Simulation summary

formula	symmetry	system	functional	remark	result	observed
SnSi$_{7}$C$_{8}$	Pm, No. 6	Va$_{Si}^{×}$ (site 4 of 7), 32-atom simulation cell	PBE+D3(BJ)	-	computed largest E$_{g}$ near the Fermi energy 1.071 eV; computed electronic gap between occupied and empty levels 0.402 eV	-
HfSiC2	P3m1	-	HSE	-	computed largest E$_{g}$ near the Fermi energy 1.829 eV; computed electronic gap between occupied and empty levels 1.829 eV	-
WSeTe	P-6m2, No. 187	Te$_{Se}^{×}$, -0.5% biaxial strain in the (0001) plane, 24-atom supercell	HSE06@PBE	-	computed largest E$_{g}$ near the Fermi energy 1.071 eV; computed electronic gap between occupied and empty levels 1.071 eV	-
Ba$_{3}$ZrTi$_{2}$O$_{9}$	Amm2, No. 38	-	GGA-PBEsol	-	computed largest E$_{g}$ near the Fermi energy 2.559 eV; computed electronic gap between occupied and empty levels 2.559 eV	-
HfZrS$_{4}$	P-3m1, No. 164	at a (0001) biaxial strain of +1.5%	HSE03	-	computed largest E$_{g}$ near the Fermi energy 1.353 eV; computed electronic gap between occupied and empty levels 1.353 eV	-
hexagonal La$_{2}$O$_{2}$S	-	H$_{i}^{×}$, 30-atom simulation cell	GGA-PBEsol	-	computed largest E$_{g}$ near the Fermi energy 2.279 eV; computed electronic gap between occupied and empty levels 0.243 eV	-
K2ClBr	R-3m	O substituting for Cl, 1 in 7	HSE06+D3(BJ)	doubtful	computed largest E$_{g}$ near the Fermi energy 3.568 eV	-
WMoS$_{2}$Te$_{2}$	P3m1, No. 156	-	HSE06@PBE	-	computed largest E$_{g}$ near the Fermi energy 0.831 eV; computed electronic gap between occupied and empty levels 0.831 eV	-
SnGeSiN$_{4}$	Cc, No. 9	-	GGA-PBE	-	computed largest E$_{g}$ near the Fermi energy 1.607 eV; computed electronic gap between occupied and empty levels 1.607 eV	-
β-Si$_{3}$N$_{4}$	P6$_{3}$/m, No. 176	C$_{N}$ (site 2 of 2), x_C = 6.25%	HSE06@PBE	-	computed largest E$_{g}$ near the Fermi energy 3.126 eV; computed electronic gap between occupied and empty levels 1.919 eV; net spin magnetisation per cell 1 μ_B; highest spin moment of any atom 0.226 μ_B	undoped Si3N4 (amorphous): band gap = 5.0 eV (stoichiometric)
CoCr$_{2}$O$_{4}$	I4$_{1}$/amd, No. 141	Sb$_{Co}$, 1 in every 4 substituted	r²SCAN	-	computed largest E$_{g}$ near the Fermi energy 0.914 eV; computed electronic gap between occupied and empty levels 0.000 eV	undoped CoCr2O4 (Fd-3m): band gap = 2.5 eV (single crystal, 10 K, optical conductivity onset from reflectivity)
Ge3Si3N8	Imm2	-	HSE03	-	computed largest E$_{g}$ near the Fermi energy 3.098 eV; computed electronic gap between occupied and empty levels 3.098 eV	-
MgGeO3	C2/m	neutral O vacancy (site 3 of 3), 30-atom cell	B3LYP	-	computed largest E$_{g}$ near the Fermi energy 3.991 eV; computed electronic gap between occupied and empty levels 3.991 eV	undoped MgGeO3 (Pbca): optical gap = 5.68 eV (polycrystal, 295 K, diffuse reflectance)
In$_{2}$Ga$_{2}$AlP$_{5}$	Cm, No. 8	In$_{Ga}^{×}$ (site 1 of 2), 30-atom simulation cell	GGA-PBE	-	computed largest E$_{g}$ near the Fermi energy 1.025 eV; computed electronic gap between occupied and empty levels 1.025 eV	-
KLaO2	R-3m	neutral K vacancy, 28-atom cell	SCAN	-	computed largest E$_{g}$ near the Fermi energy 4.496 eV; computed electronic gap between occupied and empty levels 0.000 eV	-
half-Heusler ScNiSb	-	Sb$_{Sc}^{×}$, 48-atom simulation cell	HSE	-	computed largest E$_{g}$ near the Fermi energy 0.492 eV; computed electronic gap between occupied and empty levels 0.492 eV	undoped ScNiSb (F-43m): band gap = 0.38 eV (Arrhenius fit of resistivity)
SiPCl	P1, No. 1	Br$_{Cl}$, 1 in every 10 substituted	LDA	-	computed largest E$_{g}$ near the Fermi energy 0.506 eV; computed electronic gap between occupied and empty levels 0.506 eV	-
MgZn$_{4}$S$_{4}$Se	Cm, No. 8	Va$_{S}^{×}$ (site 3 of 4), 30-atom simulation cell	GGA-PBEsol	-	computed largest E$_{g}$ near the Fermi energy 1.576 eV; computed electronic gap between occupied and empty levels 1.576 eV	-
MnAlO$_{3}$	P-1, No. 2	N$_{O}$ (site 2 of 3), 1 in every 18 substituted	r²SCAN	-	computed largest E$_{g}$ near the Fermi energy 1.044 eV; computed electronic gap between occupied and empty levels 1.044 eV	-
KLaTi2O6	Cm	-	GGA-PBE	-	computed largest E$_{g}$ near the Fermi energy 2.162 eV; computed electronic gap between occupied and empty levels 2.162 eV	-
LiCr$_{3}$O$_{8}$	Pnnm, No. 58	Mg$_{Li}$, 1 in every 4 substituted	r2SCAN+rVV10	not the ground state	computed largest E$_{g}$ near the Fermi energy 1.094 eV; computed electronic gap between occupied and empty levels 0.000 eV	-
Mo$_{4}$S$_{3}$Se$_{3}$Te$_{2}$	Pm, No. 6	-	PBE+D3(BJ)	-	computed largest E$_{g}$ near the Fermi energy 0.573 eV; computed electronic gap between occupied and empty levels 0.573 eV	-
α-LiGaO$_{2}$	-	Va$_{Li}^{×}$, 28-atom simulation cell	LDA	-	computed largest E$_{g}$ near the Fermi energy 4.274 eV; computed electronic gap between occupied and empty levels 0.000 eV	undoped LiGaO2 (orthorhombic, Pna21): band gap = 5.6 eV
anatase HfO2	I41/amd	neutral Hf vacancy, 30-atom cell	HSE06@PBE	-	computed largest E$_{g}$ near the Fermi energy 4.115 eV; computed electronic gap between occupied and empty levels 1.719 eV; net spin magnetisation per cell 4 μ_B; highest spin moment of any atom 0.376 μ_B	undoped HfO2 (phase not stated): band gap = 5.8 eV (approximate value)